Calculated properties

Q: What does r2SCAN+U+rVV10 give for Ca3Fe2O5Cl2 in I4/mmm?
A: The calculated direct band gap is 2.68 eV.
As measured, it has a band gap of 2.08 eV (ellipsometry).

Q: What does DFT (r2SCAN) give for CaHgO2 in R-3m?
A: The calculated direct band gap is 3.33 eV and the calculated Eg^SOC is 2.80 eV.

Q: What does DFT (r2SCAN) give for Ga₂Ba₃N₄ in #52?
A: The calculated direct band gap is 2.15 eV.

Task: estimate the r2SCAN+rVV10 result for HfTi2S6 in P-31m.
Answer: calculated direct band gap 0.99 eV and calculated Eg^SOC 0.48 eV

Task: estimate the r2SCAN+rVV10 result for GeS in P21/m.
Answer: calculated direct band gap 0.53 eV
Experiment gives GeS (Pnma) a smallest direct gap of 1.6 eV (single crystal, room-temperature absorption).

Q: What does r2SCAN+U give for Fe₂CaO₄ in #62?
A: The calculated direct band gap is 1.89 eV.
In experiments on it, the band gap is 1.9 eV (orthorhombic).

Q: What does DFT (r2SCAN) give for AuNbP₂O₈ in #12?
A: The calculated direct band gap is 1.80 eV and the calculated Eg^SOC is 1.39 eV.

Task: estimate the r2SCAN+rVV10 result for GeSbTe₃ in #148.
Answer: calculated direct band gap 0.37 eV and calculated Eg^SOC 0.20 eV

Task: estimate the DFT (r2SCAN) result for MnBiS₂Br in #12.
Answer: calculated direct band gap 1.90 eV and calculated Eg^SOC 1.22 eV

Task: estimate the r2SCAN+rVV10 result for AlSiSe₃ in #162.
Answer: calculated direct band gap 2.57 eV

Q: What does DFT (r2SCAN) give for 6H-ZnSe?
A: The calculated direct band gap is 1.88 eV.
In experiments on ZnSe (zincblende, F-43m), the band gap is 2.67 eV.

Q: What does r2SCAN+rVV10 give for ThBa₂Li₂Se₅ in #12?
A: The calculated direct band gap is 2.07 eV and the calculated Eg^SOC is 1.72 eV.